MACE-MPA-0 (machine-learned potential) run on (0 0 1)-oriented NaCl-type lutetium monobismuthide surface, t_film = 6.1 Å finished: E_surf = 0.42 J m-2
DFT-LDA run on (1 1 0)-oriented face-centered cubic cobalt metal surface, t_film = 5.0 Å finished: DOS near E_F (about ±0.2 eV) = 1.262 states/eV per atom, spin polarization around the Fermi energy = -71.68 %, maximum spin magnetic moment on a single atom = 1.815 μB
Stillinger-Weber (force field) run on Cd5S2Se2Te (Imm2) finished: mean atomic volume = 27.6 Å³ per atom
DFT (PBEsol) run on (1 0 0)-oriented CoIrSi2 surface (No. 4), t_film = 13.7 Å finished: average nearest-neighbor distance ⟨d_NN⟩ = 2.327 Å, height difference between the highest and lowest nuclei in the film = 12.66 Å, smallest interatomic separation = 2.261 Å
HSE06 hybrid DFT run on zinc-blende CdTe (F-43m), (110) surface, 11.6 Å film finished: calculated direct band gap = 2.144 eV; vs experimental value: bulk CdTe (F-43m): band gap = 1.44 eV
DFT (PBE) run on Zn5CdO6 (No. 156), substitutional Cu impurity at the Zn site (site 1 of 5), substituted fraction x = 1/15 (remark: doubtful: the moment doesn't fit the electron count, so bands are partly filled on this k-mesh) finished: net magnetic moment of the simulation cell (spin only) = 1.125 μB, maximum spin magnetic moment on a single atom = 0.595 μB
PBE+D4 run on (0001)-oriented rhombohedral elemental antimony surface, t_film = 7.4 Å (remark: doubtful: it includes the strain energy of another functional's geometry) finished: E_surf = 0.39 J m-2
HSE06 hybrid DFT run on TiPBr (No. 156), substitutional Ge impurity at the P site, substituted fraction x = 1/9 (remark: doubtful: the k-mesh, or the interpolation on it, may be too coarse) finished: calculated widest gap in the density of states around E_F = 0.680 eV, calculated HOMO-LUMO energy gap ΔE_HL = 0.234 eV
DFT (PBE) run on (1 1 0)-oriented rock-salt hafnium(III) nitride surface (No. 225), t_film = 19.3 Å finished: E_surf = 2.64 J m-2
DFT (PBE) run on H2NiSO5 (No. 15), neutral S antisite on the Ni site, cell size N_atoms = 36 finished: average outward movement of the atoms coordinating the defect site = 0.278 Å, maximum host-atom displacement = 0.896 Å
PBE+D3(BJ) run on In2PAs (No. 160), neutral As antisite on the In site (next to 1 As and 3 P), 28-atom supercell, referenced to the pure elements (remark: doubtful: it includes the strain energy of another functional's geometry) finished: energy of formation = 1.68 eV
DFT (PBEsol) run on C15 ZrZn2 (Fd-3m), neutral Zn vacancy, 24-atom cell finished: average outward movement of the atoms coordinating the defect site = -0.062 Å, maximum host-atom displacement = 0.064 Å
PET-OMat-S (machine-learned potential) run on (11-20)-oriented titanium monosulphide surface (No. 187), t_film = 4.9 Å finished: E_surf = 1.36 J m-2
DFT (PBE) run on (10-10)-oriented wurtzite indium monoarsenide surface (No. 186), t_film = 7.6 Å finished: E_surf = 0.37 J m-2; vs experimental value: InAs (F-43m): surface energy = 0.43 J/m² (single crystal, (110) face, indentation)
DFT-LDA run on zirconium(III) nitride (No. 164), substitutional S impurity at the N site, substituted fraction x = 1/18 finished: DOS near E_F (about ±0.4 eV) = 0.399 states/eV per atom
DFT-LDA run on Al5PAs2Sb2 (No. 8), neutral Sb antisite on the Al site (next to 3 As and 1 Sb), 30-atom supercell, referenced to the pure elements (remark: doubtful: it includes the strain energy of another functional's geometry) finished: energy of formation = 2.02 eV
DFT-LDA run on CSi3 (P3m1), neutral C interstitial, 36-atom cell, Si-rich (remark: doubtful: it includes the strain energy of another functional's geometry) finished: energy of formation = 0.00 eV
PBEsol+D3 run on (11-20)-oriented dicalcium nitride hydride surface (No. 164), t_film = 3.5 Å finished: calculated bandgap = 0.39 eV
r2SCAN+D3(BJ) run on MoNbSe4 (No. 187), substitutional W impurity at the Mo site, substituted fraction x = 1/4 finished: cell length a = 3.380 Å, unit-cell parameter c = 12.89 Å, ⟨d⟩ from the doped site to its 6 NNs = 2.540 Å, atomic volume change ΔΩ/Ω_0 = -0.059 %
DFT-LDA run on GaAlNAs (R3m), (11-20) surface, 5.3 Å film finished: IP = 4.94 eV
DFT (PBE) run on (1 0 0)-oriented Sc2S2Se surface (No. 119), t_film = 3.8 Å finished: IP = 5.95 eV
DFT (PBEsol) run on LaPd3Pt2 (P6/mmm) finished: DOS near E_F (about ±0.4 eV) = 0.728 states/eV per atom, LaPd5–LaPt5 mixing energy (P6/mmm endmembers as reference) = 16.90 meV/atom
DFT (PBEsol) run on germanium(IV) selenide (No. 122) finished: calculated bandgap = 1.55 eV; vs experimental value: GeSe2 (amorphous): optical gap = 2.1 eV (298 K)
PET-OMat-S (machine-learned potential) run on TaSiC2 (No. 160) finished: lowest zone-center optical phonon frequency (negative if imaginary) = 143.6 cm-1
DFT (PBE) run on Zn3InGaO6 (R3m) finished: calculated widest gap in the density of states around E_F = 0.948 eV, calculated HOMO-LUMO energy gap ΔE_HL = 0.948 eV; vs experimental value: Zn3InGaO6 (amorphous): optical gap = 2.95 eV (298 K, nominal target composition, film Zn content differs, Tauc plot)
DFT (PBE) run on (10-10)-oriented Sn2CdHgBa4 surface (No. 166), t_film = 5.2 Å finished: calculated bandgap = 0.00 eV
DFT-LDA run on In2NP (P3m1), (11-20) surface, 7.6 Å film (remark: doubtful: it includes the strain energy of another functional's geometry) finished: E_surf = 0.58 J m-2
optB88-vdW run on tin(II) oxide (No. 31) (remark: doubtful: it relaxed to a cell whose proportions differ from the given one's by over 8%) finished: mean atomic volume = 19.1 Å³ per atom; vs experimental value: SnO (P4/nmm): volume = 17.46 Å³/atom (diffraction)
AM05 run on cuprite red copper oxide, substitutional Co impurity at the Cu site, substituted fraction x = 1/16 finished: calculated HOMO-LUMO energy gap ΔE_HL = 0.030 eV
DFT (PBEsol) run on OsRuTi2 (No. 225) finished: DOS near E_F (about ±0.4 eV) = 0.260 states/eV per atom, isotropically averaged Drude plasma energy = 4.573 eV, mean ρ_0 × λ over crystal directions = 17.22 10⁻¹⁶ Ω m², TiOs–TiRu mixing energy (Pm-3m endmembers as reference) = -2.402 meV/atom
DFT-LDA run on (0 0 1)-oriented wolframite nickel tungsten oxide surface, t_film = 7.3 Å finished: maximum spin magnetic moment on a single atom = 1.437 μB
DFT (PBE) run on indium gallium zinc oxide (No. 160), substitutional Al impurity at the Zn site, substituted fraction x = 1/4 finished: energy of substitution = -2.90 eV